[PBE] (010) orthorhombic ordered Cd0.5Zn0.5O surface [Pmc21, #26], t_film = 12.1 Å: E_vac − E_VBM = 5.52 eV
[PBEsol] (010) monoclinic InGaAlP3 surface [Cm, #8], t_film = 5.9 Å: E_vac − E_VBM = 5.45 eV
[PBEsol] (010) orthorhombic SnSi2 surface [Imm2, #44], hydrogen-terminated film, 12.3 Å thick: E_vac − E_VBM = 4.43 eV
[PBE0@PBE] Sr3P4 [Fdd2], (010) surface, 4.3 Å film: E_vac − E_VBM = 3.95 eV
[HSE06] (10-10) trigonal SnPb2SeTe2 surface [P-3m1, #164], t_film = 7.7 Å: E_vac − E_VBM = 5.09 eV
[r²SCAN+D3(BJ)-ATM] gadolinium oxide, (0001) thin film, ca. 12 Å thick: E_vac − E_VBM = 6.10 eV
[revTPSS] (110) c-silicon surface, hydrogen-terminated film, 11.5 Å thick: E_vac − E_VBM = 4.76 eV
[PBE] (010) orthorhombic Ge2N2O surface [Cmc21, #36], t_film = 8.8 Å: E_vac − E_VBM = 6.58 eV
[r²SCAN] (11-20) CuPt-ordered In0.5Ga0.5Sb surface [R3m, #160], t_film = 9.1 Å: E_vac − E_VBM = 4.79 eV
[HSE06@PBE] (110) tetragonal lithium gallate surface [P4/mmm, #123], t_film = 4.2 Å: E_vac − E_VBM = 7.17 eV
[PBE+D3] rock-salt LiCl [Fm-3m], (110) surface, 9.0 Å film: E_vac − E_VBM = 6.30 eV
[HSE06@PBE] orthorhombic germanium monosulfide [Pnma, #62], two-dimensional (2D) nanosheet, 4-layer: E_vac − E_VBM = 5.21 eV [lab value: GeS (orthorhombic (GeS-type, Pnma)): ionisation energy = 5.7 eV (photoemission)]
[HSE06] calcium bromide, neutral Br vacancy in a sheet, 36-site supercell (remark: doubtful): E_vac − E_VBM = 4.49 eV
[PBEsol] (100) tetragonal Ti2CO2 surface [I-4m2, #119], t_film = 9.8 Å: E_vac − E_VBM = 4.36 eV
[HSE06] SnPtTeSSe2, neutral Se antisite on the Pt site in a sheet, 36-site supercell (remark: doubtful): E_vac − E_VBM = 5.98 eV
[PBEsol] rutile SnO2 [P42/mnm], (100) surface, 4.8 Å film: E_vac − E_VBM = 8.07 eV [lab value: SnO2 (P42/mnm): ionisation energy = 8.6 eV]
[PBE] (11-20) trigonal InGa2As3 surface [P3m1, #156], t_film = 4.2 Å: E_vac − E_VBM = 5.22 eV
[PBE] (100) orthorhombic PdSeS surface [Pca21, #29], t_film = 8.5 Å: E_vac − E_VBM = 5.10 eV
[PBE] (110) α-zinc chloride surface, t_film = 6.2 Å: E_vac − E_VBM = 7.64 eV
[PBEsol+D3(BJ)] ordered Cd0.5Hg0.5Br2, two-dimensional (2D) nanosheet: E_vac − E_VBM = 6.94 eV
[HSE06] Zr4S4TeSe3, sheet: E_vac − E_VBM = 6.02 eV
[HSEsol] GeSb2SeTe3 [R3m], sheet, 1 layer (remark: doubtful): E_vac − E_VBM = 5.33 eV
[PBEsol] InGaAlAs3 [Imm2], (010) surface, 4.1 Å film: E_vac − E_VBM = 5.23 eV
[HSE06@PBE] monoclinic aluminum chloride [C2/m, #12], two-dimensional (2D) nanosheet, 1-layer: E_vac − E_VBM = 8.89 eV